Simulation summary

With PET-OMAD-S (machine-learned potential), we obtain for ScZr<sub>3</sub>Si<sub>4</sub> (space group Imm2, orthorhombic) a volume of 17 Å³ per atom. Calculations on α-FeSO<sub>4</sub> with PBE yield a volume of 12 Å³ per atom. Experiment gives FeSO4 (Pnma) a volume of 11.81 Å³/atom (293 K, diffraction). Calculations on HfVB4 (space group Immm) with PET-OMAD-S (machine-learned potential) yield a volume of 9 Å³ per atom. With PBE, we obtain for SnSb (space group P6<sub>3</sub>/mmc, hexagonal) a volume of 30 Å³ per atom. In the lab, SnSb (Fm-3m) shows a volume of 28.79 Å³/atom (diffraction). Calculations on CaMgMn<sub>3</sub>O<sub>8</sub> (space group Cm, monoclinic) with PBEsol yield a volume of 11 Å³ per atom. Calculations on CdTeMoO6 (space group P-421m) with PET-OMat-S+D3(BJ) (machine-learned potential) yield a volume of 14 Å³ per atom. Measurements on it find a volume of 14.05 Å³/atom (diffraction). Calculations on 2H β-GaSe with PBEsol+D3(BJ) yield a volume of 23 Å³ per atom. Experimentally, GaSe (P63/mmc) has a volume of 24.24 Å³/atom (diffraction). Calculations on t-Te with PBE yield a volume of 35 Å³ per atom. In experiments on Te (P3221), the volume is 33.77 Å³/atom (diffraction). With SevenNet-l3i5 (machine-learned potential), we obtain for W<sub>3</sub>Si<sub>4</sub>Ge<sub>2</sub> (space group Fmm2, orthorhombic) a volume of 14 Å³ per atom. With PBEsol, we obtain for TiNiAl<sub>4</sub> (space group Amm2, orthorhombic) a volume of 14 Å³ per atom. Calculations on HfSiS (space group P4/nmm, tetragonal) with PBE yield a volume of 17 Å³ per atom. Experimentally, it has a volume of 16.52 Å³/atom (diffraction). With PBEsol, we obtain for Th<sub>2</sub>FeReB<sub>8</sub> (space group Amm2, orthorhombic) a volume of 11 Å³ per atom. With PET-OMat-S (machine-learned potential), we obtain for CdHgSTe (space group Cm, monoclinic) a volume of 32 Å³ per atom. Calculations on Sr<sub>2</sub>HfTiO<sub>6</sub> (space group I4/m, tetragonal) with PBE yield a volume of 13 Å³ per atom. Calculations on Al<sub>5</sub>Ga<sub>3</sub>B<sub>2</sub>As<sub>10</sub> (space group R3m, rhombohedral) with PBE yield a volume of 22 Å³ per atom. With PBE, we obtain for CdZn<sub>3</sub>SeS<sub>2</sub>Te (space group Pmm2, orthorhombic) a volume of 25 Å³ per atom. With PBEsol, we obtain for YInZn<sub>2</sub>Si<sub>2</sub>N<sub>6</sub> (space group P1, triclinic) a volume of 12 Å³ per atom. Calculations on Sc<sub>3</sub>Ga<sub>2</sub>N<sub>5</sub> (space group I4/mmm, tetragonal) with PBEsol yield a volume of 11 Å³ per atom. With PBEsol, we obtain for CaBGeP (space group P4/nmm, tetragonal) a volume of 18 Å³ per atom. With PBEsol, we obtain for TaNbC<sub>2</sub> (space group C2/m, monoclinic) a volume of 11 Å³ per atom. With PBEsol, we obtain for Nb (space group Im-3m, cubic) a volume of 17 Å³ per atom. When it is measured, the volume is 18.07 Å³/atom (diffraction). Calculations on chalcopyrite BeSnAs2 (space group I-42d) with PET-MAD-S 1.6 (machine-learned potential) yield a volume of 22 Å³ per atom. Calculations on InGa<sub>2</sub>Sn<sub>3</sub> (space group I-4m2, tetragonal) with LDA yield a volume of 23 Å³ per atom. Calculations on Sn2Pb2SeS3 (space group P4/mmm) with BLYP yield a volume of 29 Å³ per atom. With MACE-MPA-0 (machine-learned potential), we obtain for Ge<sub>4</sub>ZrNbTi<sub>2</sub>O<sub>16</sub> (space group I222, orthorhombic) a volume of 12 Å³ per atom. Calculations on MgPb (space group C2/m, monoclinic) with PET-OMat-S (machine-learned potential) yield a volume of 27 Å³ per atom. Calculations on YAlO<sub>3</sub> (space group R32, rhombohedral) with PBE yield a volume of 12 Å³ per atom. In the lab, YAlO3 (P63/mmc) shows a volume of 12.34 Å³/atom (diffraction). Calculations on Ga4As3P (space group P-43m) with PBEsol yield a volume of 22 Å³ per atom. Calculations on CaMg<sub>2</sub>Sb<sub>2</sub> (space group P-3m1, trigonal) with SevenNet-0 (machine-learned potential) yield a volume of 29 Å³ per atom. In the lab, it shows a volume of 28.51 Å³/atom (diffraction). Calculations on ordered In0.5Ga0.5AlSe3 (space group #146) with PBEsol yield a volume of 22 Å³ per atom. With PBE, we obtain for Pd2PbGe (space group Pmn21) a volume of 20 Å³ per atom. With PBEsol, we obtain for VN (space group P6<sub>3</sub>mc, hexagonal) a volume of 10 Å³ per atom. Measurements on VN (Fm-3m) find a volume of 8.79 Å³/atom (diffraction).